Computed values

Compound; Space group; System; Theory; Remark; Result; expt.
AgBa2CRu; P4/mmm; -; MACE-MPA-0 (machine-learned potential); -; lowest q = 0 optical phonon frequency ν_opt (minus sign if imaginary) 35.62 1/cm; -
Fe4HfSi3; P4/mmm; -; PBEsol; -; "elastic stiffness c33 397.2 GPa; elastic stiffness c44 122.5 GPa; isotropic Poisson ratio (VRH) 0.276; aggregate compressional wave velocity VP 6.825 km s⁻¹; polycrystalline transverse sound velocity 3.798 km s⁻¹; Debye temperature from elastic constants 560.5 K"; -
MgCdSi2Sb3P; P1; -; PBEsol; -; "aggregate compressional wave velocity VP 4.370 km s⁻¹; polycrystalline transverse sound velocity 2.302 km s⁻¹; Debye temperature from elastic constants 254.8 K"; -
Ag2ZnPbS4; I-42m; at 3 GPa; optPBE-vdW; -; electronic DOS in a window of about ±0.2 eV centered on the Fermi energy 0.240 states/eV per atom; -
In4RhCu; I422; -; PBEsol; without LO-TO splitting; highest phonon wavenumber at q = 0 (without LO–TO splitting) 215 1/cm; -
PZn2; Fm-3m; -; LDA; -; "electronic DOS in a window of about ±0.2 eV centered on the Fermi energy 0.523 states/eV per atom; mean Fermi speed 7.659 10⁵ m/s"; -
MoSe2Te2Ti; P2/m; with the lattice vectors of HfTiSe2Te2; rVV10; -; "mean nearest-neighbour (NN) spacing 2.693 Å; ⟨dNN⟩ (Mo site, 6-fold coordination) 2.702 Å"; -
Ba2TlSbO6; I4/m; -; rVV10; -; electron effective mass m* 0.40 mₑ; -
Cs3AuI2; I4/mmm; -; HSE06; -; formation enthalpy -1.3 eV atom⁻¹; -
ClLaSe; Pmmn; -; rVV10; -; formation enthalpy -2.3 eV atom⁻¹; -
CoPt4; I4/m; -; r²SCAN; without LO-TO splitting; highest phonon wavenumber at q = 0 (without LO–TO splitting) 178 1/cm; -
La2Zn2Zr3; R3m; -; r2SCAN+SOC; doubtful: it includes the strain energy of another functional's geometry; formation enthalpy -0.1 eV atom⁻¹; -
AsGa7P6; R3m; -; HSE06; -; theoretical minimum direct energy gap 2.163 eV; -
ordered In0.6Ga0.4As0.2Sb0.8; R3m; -; r²SCAN; without LO-TO splitting; highest phonon wavenumber at q = 0 (without LO–TO splitting) 243 1/cm; -
ordered Rh2NiAl0.5In2.5; I4/mmm; with the lattice vectors of Co4Ni2AlIn5; MACE-MPA-0 (machine-learned potential); without LO-TO splitting; highest phonon wavenumber at q = 0 (without LO–TO splitting) 283 1/cm; -
AgClSeSr; P4/nmm; -; PBEsol; doubtful; static k value 19; -
CuHfMo; P4/nmm; -; PBEsol; without LO-TO splitting; highest phonon wavenumber at q = 0 (without LO–TO splitting) 278 1/cm; -
Ge4S3Se4Sn3; R3m; -; PBEsol; -; "lattice parameter a 3.962 Å; unit-cell edge length c 69.48 Å; crystal density 5.583 g/cm³; mean nearest-neighbour (NN) spacing 2.741 Å"; -
La2O7Ti2; C2/m; -; PBEsol; -; "lowest q = 0 optical phonon frequency ν_opt (minus sign if imaginary) 77.84 1/cm; average high-frequency dielectric constant 4.194; n_avg (long-wavelength limit, mean over directions) 2.048"; -
F6LiNaZr; P312; -; PET-MAD-S 1.6 (machine-learned potential); -; "elastic stiffness c44 21.27 GPa; isotropic Poisson ratio (VRH) 0.271; aggregate compressional wave velocity VP 4.312 km s⁻¹; polycrystalline transverse sound velocity 2.417 km s⁻¹; Debye temperature from elastic constants 338.7 K"; -
Ca2CuO3; Immm; +1.5% uniaxial strain along [001]; PBEsol+DMFT; -; theoretical energy band gap 1.3 eV; unstrained Ca2CuO3 (Immm): band gap 1.7 eV (electron spectroscopy)
MgCd3Se3Te; P3m1; -; LDA; doubtful: it includes the strain energy of another functional's geometry; formation enthalpy -0.6 eV atom⁻¹; -
AlBN2; Pm; -; r2SCAN+rVV10; -; cell volume per atom 9 Å^3/atom; -
V5Mo; Cmmm; -; PBEsol; -; lowest q = 0 optical phonon frequency ν_opt (minus sign if imaginary) 155.2 1/cm; -